We ran PET-OMat-S+D3(BJ) (machine-learned potential) on GaScInN<sub>3</sub> (#44) and found that its lowest optical phonon at the zone centre (negative if imaginary) is -102.6 cm⁻¹. When β-Sn (I41/amd) (+2% biaxial strain in the (110) plane, other dimensions held) is calculated with r2SCAN, the calculated band gap is 0.00 eV. When unstrained Sn (I41/amd) is measured, the band gap is 0 eV (a metal, no gap). We ran PET-MAD-S 1.6 (machine-learned potential) on Fr<sub>2</sub>KInH<sub>2</sub>F<sub>4</sub> (#139) and found that its elastic constant C44 is 10.80 GPa, its Poisson's ratio (Hill average) is 0.293, its longitudinal speed of sound in a polycrystal is 2.976 km/s, its transverse speed of sound in a polycrystal is 1.610 km/s and its elastic Debye temperature is 195.0 K. When GaP2 (Pa-3) (on the lattice of SiP2) is calculated with PBEsol (remark: doubtful), the density of states within about 0.4 eV of the Fermi level is 0.423 states/eV per atom.